Q: What does r²SCAN+rVV10 give for KH<sub>3</sub>PO<sub>4</sub>Cl [P6<sub>3</sub>mc, No. 186]?
A: The cell volume per atom is 12.6 Å3/atom.

Task: estimate the r2SCAN result for Mn<sub>5</sub>Sb<sub>2</sub>O<sub>12</sub> [R-3, No. 148].
Answer: cell volume per atom 10.9 Å3/atom

Q: What does HSE06 give for YbSbO<sub>4</sub> [Pnc2, No. 30]?
A: The cell volume per atom is 12.5 Å3/atom.

Q: What does r2SCAN give for La2Ni7 [R-3m]?
A: The cell volume per atom is 14.7 Å3/atom.
In experiments on La2Ni7 (P63/mmc), the volume is 15.12 Å³/atom (diffraction).

Q: What does r2SCAN give for Y<sub>6</sub>Ni<sub>2</sub>Ga [Immm, No. 71]?
A: The cell volume per atom is 24.8 Å3/atom.

Q: What does r²SCAN+rVV10 give for Cs<sub>2</sub>K<sub>3</sub>AgAs<sub>2</sub> [R-3m, No. 166]?
A: The cell volume per atom is 34.4 Å3/atom.

Q: What does PBE give for V<sub>5</sub>CAs<sub>3</sub> [P6<sub>3</sub>/mcm, No. 193]?
A: The cell volume per atom is 12.9 Å3/atom.

Q: What does PBE give for RbGeCl<sub>3</sub> (rubidium germanium chloride) [P2<sub>1</sub>/m, No. 11]?
A: The cell volume per atom is 34.5 Å3/atom.
In experiments on RbGeCl3 (P21/m), the volume is 30.86 Å³/atom (diffraction).

Q: What does r2SCAN give for LiVPd<sub>2</sub> [I4/mmm, No. 139]?
A: The cell volume per atom is 14.2 Å3/atom.

Q: What does r²SCAN+U give for He<sub>2</sub>CoFeF<sub>6</sub> [P2/m, No. 10]?
A: The cell volume per atom is 11.3 Å3/atom.

Task: estimate the PBE result for Ta4Pt5Sn5 [I-4].
Answer: cell volume per atom 21.9 Å3/atom

Task: estimate the r2SCAN result for KBaNbO<sub>4</sub> [C2/m, No. 12].
Answer: cell volume per atom 18.4 Å3/atom

Q: What does r²SCAN+rVV10 give for Ba<sub>5</sub>O<sub>4</sub>S [I4/m, No. 87]?
A: The cell volume per atom is 23.3 Å3/atom.

Task: estimate the PBE result for Zr<sub>3</sub>Ti<sub>3</sub>Si<sub>2</sub>B [P-62m, No. 189].
Answer: cell volume per atom 16.7 Å3/atom

Q: What does r²SCAN+rVV10 give for Rb<sub>2</sub>(OH)<sub>2</sub>·H<sub>2</sub>O [Imm2, No. 44]?
A: The cell volume per atom is 13.6 Å3/atom.

Task: estimate the r²SCAN+U result for MgNiCo<sub>2</sub>O<sub>4</sub> [C2/m, No. 12].
Answer: cell volume per atom 9.4 Å3/atom

Task: estimate the r²SCAN+U result for NiMoO4 [C2/m].
Answer: cell volume per atom 13.0 Å3/atom

Q: What does r2SCAN give for W<sub>5</sub>Os<sub>3</sub>B<sub>2</sub>C<sub>5</sub> [R3m, No. 160]?
A: The cell volume per atom is 10.7 Å3/atom.

Task: estimate the PBE result for kalsilite (KAlSiO<sub>4</sub>) [P6<sub>3</sub>, No. 173].
Answer: cell volume per atom 15.0 Å3/atom
In experiments on KAlSiO4 (P63), the volume is 14.32 Å³/atom (diffraction).

Q: What does r2SCAN give for Rb<sub>2</sub>TcI<sub>6</sub> [Fm-3m, No. 225]?
A: The cell volume per atom is 41.7 Å3/atom.

Task: estimate the r²SCAN+rVV10 result for Cs<sub>2</sub>Cu<sub>2</sub>TiSe<sub>4</sub> [P4<sub>2</sub>/mcm, No. 132].
Answer: cell volume per atom 26.9 Å3/atom
In experiments on it, the volume is 27.08 Å³/atom (153 K, diffraction).

Task: estimate the r²SCAN+U result for MnF<sub>4</sub> (manganese tetrafluoride) [I4<sub>1</sub>md, No. 109].
Answer: cell volume per atom 11.4 Å3/atom

Task: estimate the PBE result for KSnF<sub>5</sub> [C222<sub>1</sub>, No. 20].
Answer: cell volume per atom 19.1 Å3/atom

Task: estimate the PBE0 result for CsClO<sub>4</sub> (cesium perchlorate) [I4<sub>1</sub>/amd, No. 141].
Answer: cell volume per atom 19.5 Å3/atom
Experiment gives CsClO4 (F-43m) a volume of 21.01 Å³/atom (diffraction).

Task: estimate the r²SCAN+rVV10 result for Ta<sub>8</sub>W<sub>3</sub>Re<sub>5</sub>S<sub>2</sub> [P4mm, No. 99].
Answer: cell volume per atom 16.1 Å3/atom

Q: What does r²SCAN+rVV10 give for CoVO<sub>2</sub>(OH)<sub>2</sub> [P2<sub>1</sub>, No. 4]?
A: The cell volume per atom is 8.1 Å3/atom.

Q: What does r²SCAN0 give for NaLiBa<sub>2</sub>F<sub>6</sub> [Fm-3m, No. 225]?
A: The cell volume per atom is 13.4 Å3/atom.

Task: estimate the r²SCAN+U result for Na<sub>2</sub>CoRuO<sub>4</sub> [P2/m, No. 10].
Answer: cell volume per atom 10.8 Å3/atom

Task: estimate the r2SCAN result for Nb6GaAl [Pm-3].
Answer: cell volume per atom 17.3 Å3/atom

Q: What does r2SCAN give for BaCuMnO<sub>3</sub> [C2/c, No. 15]?
A: The cell volume per atom is 15.4 Å3/atom.

Task: estimate the r2SCAN result for TiV2O6 [P42/mnm].
Answer: cell volume per atom 10.0 Å3/atom

Q: What does r²SCAN+rVV10 give for ZrVTe [P4/nmm, No. 129]?
A: The cell volume per atom is 22.7 Å3/atom.